Simulation summary

We ran LDA on orthorhombic In5N6Sc (space group Pmm2) (remark: doubtful: the gap is so narrow that the bands may be inverted) and found that its harmonic mean of the directional hole effective masses is 0.138 mₑ.

When tetragonal gold(I) bromide (AuBr) (space group P42/ncm) ((001)-plane biaxial strain: +1.2%) is calculated with r²SCAN+D3(BJ), the harmonic mean of the directional hole effective masses is 0.680 mₑ, the strain energy per atom is 0.619 meV atom⁻¹ and the mean in-plane stress (negative in compression) is 0.310 GPa.

When rhombohedral aluminum carbide is calculated with HSE06, the calculated minimum direct band gap is 2.934 eV.

When trigonal Mo2SeTe3 (space group P3m1) is calculated with HSE06@PBE, the calculated electronic band gap is 0.86 eV.

We ran PBE on diamond cubic tin (remark: without LO-TO splitting) and found that its maximum zone-center phonon frequency (no LO-TO splitting) is 175 cm-1. When Sn (diamond cubic (alpha-Sn), Fd-3m) is measured, the highest zone-centre phonon is 198 cm⁻¹ (film, 300 K, Raman spectroscopy).

We ran rev-vdW-DF2 on monoclinic GeO4Ti (space group P21/c) (uniaxial strain ∥ [100]: -4.5%, transverse dimensions constant) and found that its strain energy per atom is 22.62 meV atom⁻¹ and its applied uniaxial stress (σ > 0 for tension) is -15.54 GPa.

We ran MACE-MPA-0 (machine-learned potential) on PdCo4Si10 (space group I4/mmm) and found that its G_VRH is 54.03 GPa, its Young's modulus (Voigt–Reuss–Hill average) is 147.0 GPa, its C11 is 273.1 GPa, its C12 is 100.6 GPa, its C13 is 155.1 GPa and its C33 is 215.8 GPa.

When WTi3O8 (space group C2/m) (+2% biaxial strain in the (001) plane, other dimensions held) is calculated with PBEsol (remark: doubtful: the run may have ended in a false, metastable or unconverged electronic or spin state), the spin polarisation in the vicinity of the Fermi level is 13.91 % and the largest local spin magnetic moment μ_spin is 0.156 μB.

When Ruddlesden-Popper Eu2O4Ti is calculated with PBE, the net magnetic moment μ is 1.97 μ_B/atom.

We ran r2SCAN on Ti3C2Si (space group P63/mmc) and found that its a-axis lattice constant is 3.071 Å, its c-axis length is 17.69 Å, its volumetric mass density is 4.499 g/cm3, its average nearest-neighbor distance ⟨d_NN⟩ is 2.208 Å, its shortest C–X distance (X in the first shell) is 2.091 Å and its longest center-to-vertex distance in the C coordination polyhedron is 2.188 Å. As measured, Ti3C2Si (P63/mmc) has a = 3.067 Å and a density of 4.5 g/cm³ (polycrystal, 298 K).

When tetragonal GeSiTa (space group I4mm) (uniaxial strain ε = +1% along [110]) is calculated with r2SCAN, the DOS at E_F is 0.263 states/eV per atom, the Fermi velocity averaged over the Fermi surface is 8.441 10⁵ m/s, the strain energy per atom is 1.813 meV atom⁻¹ and the applied uniaxial stress (σ > 0 for tension) is 3.713 GPa.

We ran r2SCAN on Hg2SSe (space group P3m1) (remark: without LO-TO splitting) and found that its maximum zone-center phonon frequency (no LO-TO splitting) is 267 cm-1.

When monoclinic Au3Cu5Sn8 (space group Pm) is calculated with PBEsol, the formation enthalpy is -0.13 eV per atom.

When α-Ga2O3 (space group R-3c) is calculated with HSE06@PBE, the calculated electronic band gap is 4.38 eV. As measured, it has a band gap of 5.1 eV (α, corundum).

We ran MACE-MPA-0 (machine-learned potential) on monoclinic C5Nb2Ta3 (space group C2/m) ((001)-plane biaxial strain: +2%) and found that its strain energy per atom is 18.92 meV atom⁻¹ and its mean in-plane stress (negative in compression) is 12.92 GPa.

When TiSiC2 (space group P3m1) is calculated with PBEsol (remark: doubtful), the CBM effective mass is 1.16 mₑ.

We ran PET-MAD-S 1.6 (machine-learned potential) on rhombohedral S8Sn3Ti (space group R-3m) and found that its C44 is 26.41 GPa, its Poisson's ratio (Hill) is 0.250, its polycrystalline P-wave velocity is 4.592 km s⁻¹, its v_t (polycrystal) is 2.650 km s⁻¹ and its Θ_D (elastic) is 308.6 K.

When tetragonal GePdTi (space group P4/nmm) is calculated with PBEsol, the N(E) within ~0.2 eV of E_F is 0.842 states/eV per atom.

When trigonal Al3AsNP (space group P3m1) ((0001)-plane biaxial strain: -1%) is calculated with LDA, the strain energy per atom is 2.154 meV atom⁻¹ and the mean in-plane stress (negative in compression) is -1.980 GPa.

We ran r2SCAN on Hf8C5 (space group R-3m) (-2% biaxial strain in the (0001) plane) and found that its a-axis lattice constant is 6.412 Å, its c-axis length is 16.13 Å, its volumetric mass density is 12.91 g/cm3, its average nearest-neighbor distance ⟨d_NN⟩ is 2.246 Å, its shortest C–X distance (X in the first shell) is 2.233 Å and its longest center-to-vertex distance in the C coordination polyhedron is 2.293 Å.

We ran PET-MAD-S 1.6 (machine-learned potential) on rhombohedral Cd5S2SeTe2 (space group R3m) and found that its V/N is 29.8 Å³/atom.

We ran PBE on rhombohedral GeO6SnZn2 (space group R3) ((0001)-plane biaxial strain: +2%) and found that its (0001) out-of-plane strain is -1.609 %.

When orthorhombic BiHf2KO6 (space group Amm2) ((100)-plane biaxial strain: +0.75%) is calculated with PBEsol, the calculated electronic band gap is 3.53 eV.

We ran PBE on orthorhombic Ge3O8Si (space group Immm) and found that its harmonic mean of the directional hole effective masses is 1.299 mₑ.